Simulation summary

With rSCAN, we obtain for the (110) B1 indium phosphide surface (9.7 Å thin film) an electron work function of 4.77 eV. In the lab, InP (F-43m) shows a work function of 4.65 eV ((110) face).
With DFT (LDA), we obtain for the (11-20) HfMoCN surface [P3m1] (7.4 Å thin film) an electron work function of 3.90 eV.
Calculations on a Br-on-Se substitution (site 1 of 2) in Sn4S3Se2Te3 [Pm] (substitution level 1/4) with rVV10 yield a density of states N(E) averaged over approximately EF ± 0.4 eV of 0.297 states/eV per atom.
With rev-vdW-DF2, we obtain for an ultrathin sheet of InGaSSe [R3m] (1L) (remark: doubtful) an EA of 4.32 eV.
With DFT (LDA), we obtain for Sc3InAlN5 [Imm2] a theoretical band gap of 0.75 eV.
With DFT (LDA), we obtain for Fe substituting for Ru in Ru [Fm-3m] (1 in 27) a density of states N(E) averaged over approximately EF ± 0.4 eV of 1.057 states/eV per atom, a spin polarisation near the Fermi level of -1.79 %, a total spin magnetic moment of the cell of 0.836 μB and a largest atomic spin magnetic moment of 1.229 μB.
With r2SCAN+D3(BJ), we obtain for WMoReS6 [Cm] an enthalpy of formation of -0.81 eV/atom.
Calculations on Ba2PbTi3O9 [P3m1] with DFT-PBE (remark: doubtful) yield a harmonic average of the effective mass of holes over crystal directions of 1.444 mₑ.
Calculations on an ultrathin sheet of BiSbSTe2 [R3m] (3 monolayers) with PBE+D3(BJ) (remark: doubtful: the gap is so narrow that the bands may be crossed or inverted) yield a theoretical band gap of 0.03 eV.
With DFT-r2SCAN, we obtain for Cu2Ti3TeP6O24 [R3] an enthalpy of formation of -2.32 eV/atom.
Calculations on the (0001) surface of LiAg2 [P-3m1] (6.9 Å film) with DFT-r2SCAN yield an electron work function of 4.12 eV.
With Stillinger-Weber (force field), we obtain for Zn4Te3Se [P-43m] a G_VRH of 25.76 GPa, a Young's modulus E in the Hill approximation of 68.17 GPa, a frequency of the highest optical mode at Γ in the computed cell of 301.7 cm^-1, a mixing enthalpy with respect to F-43m ZnTe and F-43m ZnSe of 10.24 meV/atom, a ν_VRH of 0.323 and a polycrystalline longitudinal sound velocity of 4.204 km s⁻¹.
Calculations on the (100) TiNiSi2 surface [Pmn21] (3.8 Å thin film) with DFT-PBEsol yield a density of states N(E) averaged over approximately EF ± 0.2 eV of 0.577 states/eV per atom.
With DFT-PBEsol, we obtain for the (010) surface of Al5InP3As3 [Cm] (17.9 Å film) an E_surf of 0.84 J m-2.
With r2SCAN+D3(BJ), we obtain for I substituting for Se (3-fold site) in BiSbSeTe2 [Cm] (1 in 6) a unit cell dimension a of 7.553 angstrom, a unit-cell parameter b of 4.275 angstrom, a unit-cell edge length c of 20.40 angstrom, an average distance from the dopant site to its 3 nearest neighbors of 3.238 angstrom and a volume change per atom of 2.970 %.
Calculations on a P-on-N substitution in wurtzite boron nitride (substitution level 1/18) with PET-OMat-S+D3(BJ) (machine-learned potential) yield a ΔE_sub of 6.43 eV.
Calculations on an ultrathin sheet of MoSeTe [R3m] (2 monolayers) with DFT (LDA) (remark: doubtful) yield an EA of 3.63 eV.
Calculations on LiBSiO4 [I-4] with PBE0 yield a theoretical widest gap in the density of states around EF of 9.359 eV and a theoretical electronic gap between occupied and empty levels of 9.359 eV.
With RPBE+D3, we obtain for a sheet of BiSbTe3 [P21/m] (1 layer) an ionization potential (IP) of 5.05 eV.
With HSE03, we obtain for a neutral Se antisite on the S site (site 3 of 5) in a sheet of TiSn3S7Se (36 atoms/cell) a theoretical widest gap in the density of states around EF of 1.109 eV and a theoretical electronic gap between occupied and empty levels of 1.109 eV.
With DFT-PBEsol, we obtain for the (010) surface of CoFe [Cmmm] (6.0 Å film) an electron work function of 5.06 eV.
With DFT-PBEsol, we obtain for a (11-20)-oriented film of Cd2PCl (thickness: approx. 9 Å, indexing: ordered cell, substitution: Sb for outermost P) a mean nearest-neighbor separation of 2.537 angstrom, a z_max − z_min of the atomic positions of 8.038 angstrom and a substituent–host NN distance in the slab of 2.662 angstrom.
Calculations on the (100) surface of R-Nb2O5 [C2/m] (19.3 Å film) with DFT-PBEsol yield a theoretical band gap of 1.27 eV. In the lab, Nb2O5 (phase not stated) shows a band gap of 3.4 eV (n-type).
Calculations on the (110) surface of stishovite (SiO2) [P42/mnm] (5.9 Å film) with non-SCC DFTB (tight binding) yield an E_surf of 0.62 J m-2. In experiments on SiO2 (amorphous), the mean surface energy is 0.259 J/m² (296 K, surface in air, HF solution calorimetry).